Cs₂AuRhF₆ (Fm-3m) | HSE06 | formation energy: -2.0 eV atom⁻¹
Ga₂AlNAs₂ (P-3m1) | PBEsol | formation energy: 0.1 eV atom⁻¹
Pd₅Ni₂Sb (I4/mmm) | r²SCAN | magnetization M: 0.3 μB/atom
La₂Lu₂In₂O (I4/mmm) | PBEsol (remark: without LO-TO splitting) | highest phonon wavenumber at q = 0 (without LO–TO splitting): 343 cm-1
Au₅PbGe (P4/mmm) | PBEsol | average DOS within approximately ±0.2 eV of the Fermi level: 0.331 states/eV per atom | Voigt–Reuss–Hill shear modulus: 7.92 GPa | Hill-averaged Young's modulus: 23.21 GPa | elastic stiffness constant C11: 123.9 GPa | elastic stiffness constant C12: 101.5 GPa | elastic stiffness constant C13: 101.8 GPa
AlBP₂ (R3m) | PBEsol | atomic volume: 16 A^3/atom
TaRuCoNi (Pmmm) | PBEsol+DMFT | largest long-lived d-shell local moment in the paramagnetic state: 0.445 μ_B | largest instantaneous d-shell magnetic moment: 1.497 μ_B | mass enhancement m*/m: 1.585
Y2Mn2Ga2B (C2/m) | r²SCAN | average DOS within approximately ±0.2 eV of the Fermi level: 0.577 states/eV per atom
L12 Ni₃Ge | r²SCAN | average DOS within approximately ±0.2 eV of the Fermi level: 0.583 states/eV per atom | avg. Fermi velocity vF: 1.522 10⁵ m/s | Voigt–Reuss–Hill shear modulus: 98.35 GPa | Hill-averaged Young's modulus: 256.1 GPa | elastic stiffness constant C11: 311.9 GPa | elastic stiffness constant C12: 166.9 GPa [experiment: C11 263 GPa (single crystal), C12 143 GPa (L12)]
B₂Al₂NP₃ (P3m1) | PBEsol | average DOS within approximately ±0.2 eV of the Fermi level: 0.140 states/eV per atom
SrRh₂SiGe (Fmm2), I4mm ordering | HSE06 | theoretical bandgap: 0.0 eV
Sc₂Ni₆B (Fm-3m), +0.8% [110] uniaxial strain | HSE06 | average DOS within approximately ±0.2 eV of the Fermi level: 0.530 states/eV per atom | strain energy: -1.972 meV per atom | stress along the uniaxial loading direction (positive for tension): -1.598 GPa
Co₂Cu₃Ni₃ (Pm) | r²SCAN | theoretical bandgap: 0.0 eV
Ag₅Sn₂ (P-1) | PET-MAD-S 1.6 (machine-learned potential) | atomic volume: 19 A^3/atom
tin(II) oxide (Pca2₁), +3% axial strain along [100] at fixed cross-section | rev-vdW-DF2 | average electron effective mass: 0.58 mₑ
Ti₂CrN (P6₃/mmc) | PBEsol+DMFT | largest long-lived d-shell local moment in the paramagnetic state: 3.459 μ_B | largest instantaneous d-shell magnetic moment: 3.766 μ_B